Calculated properties

formula; space group; case; method; remark; result; experimental value
orthorhombic Bi₂Se₃; -; -; PET-OMat-S+D3(BJ) (machine-learned potential); -; heat of formation -0.38 eV atom⁻¹; Bi2Se3 (R-3m): formation enthalpy = -145.5 kJ/mol (298.15 K, selected average of experimental determinations)
RhPdZnAl; P4mm; on the lattice of RhPdZnGa; DFT-PBEsol; -; "basal-plane resistivity scaling figure of merit (ρ0λ) 11.70 10⁻¹⁶ Ω m²; ρ0 × λ (∥ c) 21.83 10⁻¹⁶ Ω m²"; -
CaO; P63/mmc; -; DFT (LDA); without LO-TO splitting; highest Γ-point phonon frequency 541 cm^-1; CaO (Fm-3m): highest zone-centre phonon = 295 cm⁻¹ (infrared dielectric response)
YWN3; Pm; -; PET-MAD-S 1.6 (machine-learned potential); -; volume 15.3 Å^3/atom; -
GaAlNAs; #160; -; DFT-PBEsol; -; volume 16.0 Å^3/atom; -
In4Se5S; Cm; -2.4% uniaxial strain along [010]; rVV10; -; "elastic strain energy 3.715 meV/atom; tension-positive uniaxial stress -1.905 GPa"; -
BaPbHf2O6; Imm2; -; DFT-PBEsol; -; electron effective mass 0.41 m₀; -
ordered Ti₂Ge₀.₅Si₀.₅; #97; -; DFT-r2SCAN; -; heat of formation -0.67 eV atom⁻¹; -
CeAg₂Cd; #225; in the CeAg₂In lattice; DFT-PBEsol; -; magnetization M 0.18 μ_B/atom; -
ordered W₀.₇₅Mo₀.₂₅STe; #156; biaxially strained by -2% in the (0001) plane; r2SCAN+D3(BJ); -; "elastic strain energy 12.40 meV/atom; mean biaxial stress (tension positive) -4.784 GPa"; -
MoPt₂Au; #123; -; EAM (force field); -; "modulus of rigidity (Hill average) 33.70 GPa; Young's modulus (Voigt–Reuss–Hill average) 95.47 GPa; elastic constant C11 229.3 GPa; elastic constant C12 146.7 GPa; elastic constant C13 187.8 GPa; elastic constant C33 229.6 GPa"; -
Mg₃Cd₂HgTe₆; #156; -; DFT-PBEsol; -; ΘD (elastic) 159.6 K; -